Calculated properties

At the r2SCAN-L level, trigonal Pt2HfSe3Te3 (P31m, #157) shows a computed smallest direct gap of 0.636 eV.
At the HSE06 level, monoclinic CuAuK2Se2 (C2/m, #12) (+0.75% biaxial strain in the (010) plane) shows a computed smallest direct gap of 2.442 eV, an energy relative to the unstrained cell of 1.278 meV/atom and a mean in-plane stress, positive in tension of 0.413 GPa.
In the lab, SnCs2Br4I2 (alloy, Fm-3m) shows an optical gap of 1.63 eV (film, UV-vis-NIR absorption edge). At the HSE06 level, tetragonal SnCs2Br4I2 (I4/mmm, #139) (on the lattice of Cs2SnCl4I2) shows a computed smallest direct gap of 1.690 eV.
At the LDA+SOC level, trigonal MgHgTe2 (P3m1, #156) (remark: doubtful: the gap is so narrow that the bands may be crossed or inverted) shows a computed smallest direct gap of 0.016 eV.
At the HSE06 level, MgAg2HfSe4 (I-4) shows a computed smallest direct gap of 3.242 eV, a hole mass (harmonic mean over directions) of 1.131 m_e, a shear modulus (Hill average) of 11.38 GPa, a Young's modulus (Hill average) of 31.53 GPa, an elastic constant C11 of 56.61 GPa and an elastic constant C12 of 39.75 GPa.
At the r2SCAN level, orthorhombic Zn2HgTe3 (Imm2, #44) shows a computed smallest direct gap of 0.870 eV.
According to mTASK, HgZn6Se7 (R3m) has a computed smallest direct gap of 1.631 eV.
Measurements on unstrained ZrO2 (monoclinic, P21/c) find a smallest direct gap of 5.3 eV (electron energy loss spectroscopy). At the mBJ level, baddeleyite (ZrO2) (+6.75% shear strain between [100] and [010]) shows a computed smallest direct gap of 4.761 eV.
Experiment gives ZnCu2GeS4 (Pmn21) a smallest direct gap of 2.38 eV (300 K, electrolyte electroreflectance). According to CAM-B3LYP, wurtzite-stannite ZnCu2GeS4 has a computed smallest direct gap of 4.739 eV.
According to HSE06+D3(BJ), tetragonal PCl5 (P4/nmm, #129) has a computed smallest direct gap of 2.563 eV.
At the HSE06 level, pyrochlore Sn2Bi2O7 (-2% uniaxial strain along [110]) shows a computed smallest direct gap of 4.193 eV and a median energy of the optical transitions of 7.492 eV.
In the lab, unstrained TaKO3 (Pm-3m) shows a smallest direct gap of 4.15 eV (295 K, spectroscopic ellipsometry). At the HSE06 level, cubic TaKO3 (+1% biaxial strain in the (110) plane) shows a computed smallest direct gap of 4.061 eV, an energy relative to the unstrained cell of 3.106 meV/atom and a mean in-plane stress, positive in tension of 4.136 GPa.
According to HSE06, rhombohedral HfLa2MgO6 (R-3, #148) (on the lattice of MgLa2GeO6) has a computed smallest direct gap of 6.544 eV and a hole mass (harmonic mean over directions) of 1.009 m_e.
According to HSE06+D3(BJ), C4H4BI3N2 (P-1) has a computed smallest direct gap of 2.545 eV.
At the LAK level, orthorhombic CdZn2Se3 (Cmc21, #36) shows a computed smallest direct gap of 1.988 eV.
Experiment gives Ga3InN4 (alloy, P63mc) a band gap of 2.55 eV (film, 105 nm, 295 K, optical transmission). According to PBEsol, rhombohedral Ga3InN4 (R3m, #160) has a computed smallest direct gap of 0.554 eV.
According to DD-r2SCANH, Rb2CdTiO4 (I-4) has a computed smallest direct gap of 6.409 eV.
At the r2SCAN-L level, monoclinic AlIn2PAs2 (Pm, #6) (-1% uniaxial strain along [001]) shows a computed smallest direct gap of 0.813 eV.
Measurements on unstrained Ag2GeS3 (Cmc21) find a smallest direct gap of 2.13 eV (powder, UV-vis diffuse reflectance). According to MN15, monoclinic Ag2GeS3 (Cc, #9) (+3% biaxial strain in the (001) plane) has a computed smallest direct gap of 3.113 eV.
At the GFN1-xTB (tight binding) level, monoclinic B6As5Sb (Pm, #6) (-2% biaxial strain in the (100) plane) shows a computed smallest direct gap of 0.967 eV.
At the LDA level, rhombohedral Ir4As4Te3Se (R3, #146) shows a computed smallest direct gap of 1.314 eV.
Measurements on unstrained InAgO2 (3-layer polytype, R-3m) find a smallest direct gap of 3.0 eV (powder, diffuse reflectance). According to r2SCAN, 3R-InAgO2 (-2% biaxial strain in the (11-20) plane) has a computed smallest direct gap of 1.628 eV.
According to SCAN+rVV10, orthorhombic AgYSrSe3 (Cmcm, #63) has a computed smallest direct gap of 1.976 eV.
According to LDA, monoclinic SeBr3 (Cm, #8) (at 2 GPa) has a computed smallest direct gap of 1.462 eV.
According to DSH, rhombohedral SnZnCl6 (R-3, #148) has a computed smallest direct gap of 4.127 eV.
In the lab, WS2 (P63/mmc) shows a smallest direct gap of 1.97 eV (roughly, as the A exciton's energy, at an unstated temperature, by spectroscopic ellipsometry, on exfoliated multilayer flakes). According to HSE06, tungstenite (WS2) (P63/mmc, #194) has a computed smallest direct gap of 2.241 eV.
In experiments on SiC (3C, F-43m), the smallest direct gap is 6.0 eV (298 K). At the HSE06 level, 8H-SiC shows a computed smallest direct gap of 3.892 eV and a median energy of the optical transitions of 8.892 eV.
At the rVV10 level, C10H4Br2N4S4 (P21/c) (at 4 GPa) shows a computed smallest direct gap of 1.149 eV.
At the M06-SX level, monoclinic C2Br6Zn (P21/c, #14) (at 2 GPa) shows a computed smallest direct gap of 3.977 eV.
At the LDA level, monoclinic In2LiSe3I (Cm, #8) shows a computed smallest direct gap of 1.213 eV.
In experiments on BiO2 (C2/c), the optical gap is 2.0 eV (monoclinic, powder, UV-Vis diffuse reflectance). According to evGW0@r2SCAN, monoclinic BiO2 (C2/c, #15) has a computed smallest direct gap of 2.588 eV.
According to GW (G0W0 from HSE06), trigonal Zn4CdMgTe6 (P3m1, #156) has a computed smallest direct gap of 2.304 eV.